Calculated properties

GFN1-xTB (tight binding) gives GeSi2N4 in P21/m (+3% biaxial strain in the (001) plane, other dimensions held) a mean electron effective mass of 0.98 m_e.
DFT-LDA predicts that SnCdO₂ in P4/nmm has a formation energy of -1.02 eV/atom.
PBE+D3(BJ) gives ZrPtSe4 in P2/m (remark: doubtful) a shear modulus (Hill average) of 22.88 GPa, a Young's modulus (Hill average) of 57.83 GPa and a Poisson's ratio (Hill average) of 0.264.
r²SCAN gives calcite CaCO₃ in R3̄c (strained +2.25% in shear between [11̄00] and [0001]) a mean distance to the nearest neighbour of 1.503 Å, a shortest distance from O to its first shell of neighbours of 1.291 Å and a longest distance from O to its first shell of neighbours of 1.291 Å.
GFN1-xTB (tight binding) gives CuAu-ordered GaAs₀.₅P₀.₅ (under biaxial strain of +3% in the (001) plane, other dimensions fixed) an energy relative to the unstrained cell of 17.00 meV/atom and a mean in-plane stress, positive in tension of 3.667 GPa.
DFT-LDA gives HfFe6Ga6 in Immm (+1.5% biaxial strain in the (001) plane) a volume of 13.0 Å³/atom.
GGA-PBE gives HfZrO4 in P-4m2 (-1.6% uniaxial strain along [110]) a volume of 11.3 Å³/atom.
GW (G₀W₀@PBE) predicts that ordered Hf₀.₂₅Zr₀.₇₅O₂ in P4̄m2 has a calculated smallest direct gap of 5.712 eV.
SevenNet-l3i5 (machine-learned potential) predicts that LuAl₂GaO₆ in R3 (remark: without LO-TO splitting) has a highest zone-center phonon frequency of 680 cm-1.
vdW-DF-cx gives hexagonal Na₃Sb ([11̄00] axis strained uniaxially by +2%) (remark: without LO-TO splitting) a highest zone-center phonon frequency of 199 cm-1.
GGA-PBEsol gives MgAg₂ in Cmcm (at 8 GPa) a longest distance from Mg to its first shell of neighbours of 2.987 Å and a change in volume of -7.318 %.
BLYP gives Nb₇WCN₅ in Amm2 (remark: doubtful: it includes the strain energy of another functional's geometry) a formation energy of -0.72 eV/atom.
SevenNet-l3i5 (machine-learned potential) predicts that SiNb₂N₃ in P3̄m1 (biaxial ε∥ = -2.4%, (0001) plane) has an energy relative to the unstrained cell of 21.32 meV/atom and a mean in-plane stress, positive in tension of -14.33 GPa.
PBEsol+U gives Mg₂ZrSiO₆ in R3 a mean electron effective mass of 0.88 m_e.
DFT-LDA predicts that ZrTe2 in P-3m1 (+1.5% biaxial strain in the (0001) plane, other dimensions held) has a density of states within about 0.2 eV of the Fermi level of 0.323 states/eV per atom, a mean Fermi velocity of 5.153 10⁵ m/s, an energy relative to the unstrained cell of 3.694 meV/atom and a mean in-plane stress, positive in tension of 1.444 GPa.
PET-OMAD-S (machine-learned potential) gives TaNbO₅ in Pmc2₁ ([010] axis strained uniaxially by -1.5%) a volume of 17.4 Å³/atom.
GGA-PBEsol gives kyawthuite (BiSbO4) in C2/c (+1% biaxial strain in the (001) plane) a static dielectric constant of 22.3. Experiment gives unstrained BiSbO4 (C2/c) a static permittivity of 19.3 (powder, microwave dielectric measurement).
GGA-PBEsol predicts that ordered Al₀.₅Ga₀.₅F₃ in R3̄ (biaxial ε∥ = +2.25%, (0001) plane) has a calculated band gap of 5.52 eV.
Stillinger-Weber (force field) predicts that Cd₆S₃SeTe₂ in P3m1 has a lowest optical phonon at the zone centre (negative if imaginary) of 33.29 cm⁻¹.
r²SCAN gives Ta2NbWRu4 in P4mm a density of states within about 0.2 eV of the Fermi level of 0.853 states/eV per atom.
r²SCAN predicts that SrSi₂ in R3̄m has a volume of 25.0 Å³/atom. Experiment gives SrSi2 (P4132) a volume of 23.26 Å³/atom (diffraction).
GGA-PBE gives InSb (biaxial ε∥ = +1%, (001) plane) an energy relative to the unstrained cell of 1.123 meV/atom and a mean in-plane stress, positive in tension of 0.503 GPa.
MACE-MPA-0+D3(BJ) (machine-learned potential) predicts that ordered Cd₀.₅Hg₀.₅Te in P3m1 (remark: without LO-TO splitting) has a highest zone-center phonon frequency of 137 cm-1.
PET-OMAD-S (machine-learned potential) gives WTi2 in I4/mmm (+0.75% biaxial strain in the (001) plane) a volume of 16.1 Å³/atom.
DFT-LDA predicts that AlRe₃ in Fm3̄m has a formation energy of 0.02 eV/atom.
rev-vdW-DF2 predicts that Al2B2N3P in Pmm2 (at 2 GPa) has a longest distance from Al to its first shell of neighbours of 1.947 Å and a change in volume of -5.150 %.
GGA-PBE predicts that L21 Ni₂MnIn has a lowest optical phonon at the zone centre (negative if imaginary) of 146.9 cm⁻¹.
PBE+D3(BJ) predicts that ordered Ga₁.₅Al₀.₅O₃ in Cm (biaxial ε∥ = +1.6%, (001) plane) has a mean electron effective mass of 0.27 m_e.
GGA-PBE predicts that InGaY₂N₄ in P4̄2m has a bulk modulus of 119 GPa.
GGA-PBE gives MgMn₅S₃Se₃ in P3m1 (biaxial ε∥ = -1.5%, (101̄0) plane) a volume of 24.0 Å³/atom.
GGA-PBEsol gives AuMg in P6₃/mmc a density of states within about 0.2 eV of the Fermi level of 0.291 states/eV per atom and a mean Fermi velocity of 10.24 10⁵ m/s.
PET-MAD-S 1.6 (machine-learned potential) gives Ti2CSi in R-3m a bulk modulus of 145 GPa.